DFT results

crystal & symmetry & system & measured & method & remark & result \\
\hline
SnSi$_5$ & #44 & at 1.5 GPa & - & DFT-PBEsol & - & lowest optical phonon at the zone centre (negative if imaginary) 80.13 cm⁻¹ \\
Pb$_2$MgTeO$_6$ & #225 & +0.75% biaxial strain in the (001) plane & unstrained Pb2MgTeO6 (Fm-3m): highest zone-centre phonon = 761 cm⁻¹ (powder, Raman) & PET-OMAD-S (machine-learned potential) & without LO-TO splitting & highest zone-center phonon frequency 742 cm-1 \\
AgAsNF & R3m & on the lattice of NaAsNF & - & HSE06@PBE & - & calculated band gap 1.47 eV \\
FeI$_2$ & #164 & -3% biaxial strain in the (0001) plane & unstrained FeI2 (CdI2 type, P-3m1): ordered moment = 3.7 μB (for Fe) & DFT (LDA) & - & density of states within about 0.4 eV of the Fermi level 1.230 states/eV per atom; largest spin moment on one atom 3.214 μB \\